Calculated properties

Task: estimate the HSE06 result for hexagonal GaP.
Answer: computed band-gap energy 2.17 eV
In the lab, GaP (P63mc) shows a band gap of 2.19 eV (nanostructure, film, 10 K, photoluminescence excitation).